DFT results

Q: What does PBEsol give for Ga2In2P3As (space group Amm2)?
A: The conduction-band effective mass is 0.06 mₑ.

Q: What does rSCAN give for the NiBaS2 (100) surface (space group P4/nmm) (6.5 Å film)?
A: The calculated energy gap is 0.00 eV.

Q: What does rev-vdW-DF2 give for an isolated sheet of Sn2Ge2Se3Te (space group Pm) (2 layers)?
A: The m_h* (harmonic average over directions) is 0.172 mₑ.

Task: estimate the r2SCAN+rVV10 result for the beta-Sn3N4 (10-10) surface (7.6 Å film) (remark: doubtful: the gap is so narrow that the bands may be crossed or inverted).
Answer: calculated energy gap 0.02 eV
Experiment gives bulk Sn3N4 (γ, spinel, Fd-3m) a band gap of 1.55 eV.

Task: estimate the PBEsol result for a neutral vacant oxygen site (site 5 of 6) in Zr3HfO8 (space group Amm2) (24-atom cell, from the pure elements).
Answer: defect formation enthalpy ΔH_f 6.21 eV

Q: What does rSCAN give for the zinc blende SiGe (110) surface (21.8 Å film, hydrogen-capped) (remark: doubtful: it includes the strain energy of another functional's geometry)?
A: The γ (relative to bulk and molecular H2) is 0.215 J m-2.

Task: estimate the HSE06 result for a sheet of SnSSe (space group C2/m) (1 layer).
Answer: calculated lowest direct bandgap 1.685 eV

Task: estimate the PBEsol result for Na4BrCl3 (space group Pm-3m).
Answer: Hill-averaged shear modulus G_H 14.54 GPa, E_Hill 36.62 GPa, frequency of the highest optical mode at Γ in the computed cell 201.5 1/cm, NaBr–NaCl mixing energy (Fm-3m endmembers as reference) 9.358 meV atom⁻¹, Voigt-Reuss-Hill Poisson ratio ν_VRH 0.259 and longitudinal sound velocity v_l (polycrystalline) 4.216 km s⁻¹

Task: estimate the PBEsol result for a neutral vacant arsenic site in CuPt-ordered In2PAs (28-atom cell).
Answer: avg. 1NN radial relaxation around the defect (+ outward, − inward) -0.255 Å and maximum host-atom displacement Δr_max 0.494 Å

Q: What does SevenNet-0 (machine-learned potential) give for m-HfO2?
A: The volume per atom is 11.6 Å^3/atom.
Experiment gives it a volume of 11.53 Å³/atom (diffraction).

Task: estimate the PBEsol result for the (11-20) face of niccolite (NiAs) (3.6 Å film).
Answer: E_surf 0.81 J m-2

Q: What does PET-MAD-S 1.6+D3(BJ) (machine-learned potential) give for Na4ZnCdS4 (space group I222)?
A: The ΔH_f is -1.20 eV atom⁻¹.